Task: estimate the PBEsol result for Sr₄Mg₃Al (P4/mmm).
Answer: E_f -0.07 eV per atom

Q: What does r2SCAN give for a (0001) film of Sc3Rh2 (about 11 Å thick)?
A: The work function φ is 2.82 eV.

Task: estimate the r2SCAN result for W substituting for Ir in L12 TiIr3 (Pm-3m) (1 in 24).
Answer: ΔE_sub 1.10 eV

In experiments on Ba3MnSb2O9 (C2/c), the ordered moment is 4.08 μB (for Mn, 2.3 K, powder neutron diffraction).
Q: What does SCAN+rVV10 give for Ba₃MnSb₂O₉ (P-3m1)?
A: The D(E) averaged from about 0.4 eV below to about 0.4 eV above EF is 0.101 states/eV per atom, the spin polarisation in the vicinity of the Fermi level is 81.10 % and the maximum local spin moment is 4.362 Bohr magnetons.

Task: estimate the HSE06 result for Pd3Cu (Pm-3m) (remark: doubtful).
Answer: Fermi-surface average of vF 4.806 10⁵ m/s

Q: What does HSE06+D3(BJ) give for the neutral selenium self-interstitial (Seᵢ) in InGa₅Se₅S (Cm) (supercell of 36 atoms)?
A: The theoretical max. energy gap near EF is 1.775 eV and the theoretical HOMO-LUMO gap is 1.775 eV.

Q: What does HSE06 give for SrCaMg8Ge6 (I4/mmm)?
A: The D(E) averaged from about 0.4 eV below to about 0.4 eV above EF is 0.124 states/eV per atom.

Q: What does r2SCAN give for Mn substituting for Cu in CuInHfSe4 (Imma) (1 in 4) (remark: doubtful: the moment doesn't fit the electron count, so bands are partly filled on this k-mesh)?
A: The net magnetic moment of the simulation cell (spin only) is 5.321 Bohr magnetons and the maximum local spin moment is 4.356 Bohr magnetons.

Q: What does LDA give for a thin (110)-oriented layer of Rb₂MnCu₂Te₄ (thickness t ≈ 8 Å (ordered-cell indices), Se substitution at the outermost Te sites)?
A: The net spin moment is 0.33 μB per atom.

Q: What does MACE-MPA-0 (machine-learned potential) give for Pt₆Al₇InSi (P1)?
A: The isotropic shear modulus μ (Hill approximation) is 56.97 GPa, the Young's modulus (Voigt–Reuss–Hill average) is 151.8 GPa, the highest Gamma-point phonon wavenumber of the calculated cell is 340.0 1/cm, the formation energy referenced to the R-3 phases of Pt₆In₈Si and Pt₆Al₈Si is 22.04 meV atom⁻¹, the Poisson's ratio (Voigt–Reuss–Hill average) is 0.332 and the longitudinal wave speed cL in a polycrystal is 4.742 km/s.

Task: estimate the HSE06 result for the neutral iodine self-interstitial (Iᵢ) in cesium calcium iodide (CsCaI₃) (R-3c) (supercell of 30 atoms) (remark: doubtful: the cell, or its vacuum, may be too small for this result).
Answer: theoretical max. energy gap near EF 2.992 eV, theoretical HOMO-LUMO gap 1.126 eV and maximum local spin moment 0.426 Bohr magnetons

Task: estimate the LDA result for a sheet of CoTeS (P3m1) (2 layers).
Answer: D(E) averaged from about 0.2 eV below to about 0.2 eV above EF 0.577 states/eV per atom

Task: estimate the vdW-DF2 result for the (10-10) face of ZrNiGa (P-62m) (thickness t = 17.7 Å).
Answer: theoretical band gap Eg 0.00 eV

Q: What does r2SCAN give for Pd substituting for Rh in RhFeNi2O6 (R3) (1 in 4)?
A: The a is 4.990 Å, the unit cell dimension c is 13.58 Å, the mean dopant–neighbour distance over the 6 closest atoms is 2.007 Å and the relative variation of the volume per atom is 0.392 %.

Task: estimate the HSE06 result for the (100) face of TiAl₃N₄ (I4/mmm) (thickness t = 8.2 Å) (remark: doubtful: it includes the strain energy of another functional's geometry).
Answer: surface energy per unit area 1.44 J/m²

Task: estimate the r2SCAN result for In3Te4 (P-43m).
Answer: a 6.452 Å

Q: What does r2SCAN give for SrGa2Al (Pnma)?
A: The E_f is -0.49 eV per atom.

When Ga2O3 (C2/m) is measured, the electron affinity is 4 eV.
Q: What does r²SCAN+D3(BJ) give for the (0001) face of alpha-gallia (R-3c) (thickness t = 9.0 Å)?
A: The CBM depth below vacuum is 3.52 eV.

Task: estimate the HSE06 result for Al substituting for Rh in MnRh2S4 (I41/amd) (1 in 8).
Answer: ΔE_sub -1.48 eV

Q: What does HSE06 give for N substituting for O (2-fold site) in CdPtRh2O6 (Cmmm) (1 in 24)?
A: The ΔE_sub is 2.82 eV.

Task: estimate the SOGGA result for neutral oxygen at an interstitial site (Oᵢ) in CoPt₂Ni₂ (R3m) (supercell of 35 atoms).
Answer: D(E) averaged from about 0.4 eV below to about 0.4 eV above EF 1.370 states/eV per atom, spin polarisation in the vicinity of the Fermi level -50.76 %, net magnetic moment of the simulation cell (spin only) 25.22 Bohr magnetons and maximum local spin moment 1.900 Bohr magnetons

Task: estimate the LDA result for a neutral Au-on-Ir antisite (site 3 of 3) in Ir5AuZn6 (Immm) (24-atom cell, from the pure elements) (remark: doubtful: it includes the strain energy of another functional's geometry).
Answer: energy of formation -0.33 eV

Task: estimate the r2SCAN result for CuAg₃Zn₂Ge₂Se₈ (C2).
Answer: density ρ 5.586 g/cm^3, mean nearest-neighbor separation 2.446 Å, a 7.992 Å, b lattice parameter 12.04 Å, unit cell dimension c 7.998 Å and angle between the a and c axes of the conventional cell 90.03 °

Q: What does LDA (VWN) give for CoPtSe4 (P2/m)?
A: The theoretical band gap Eg is 0.00 eV.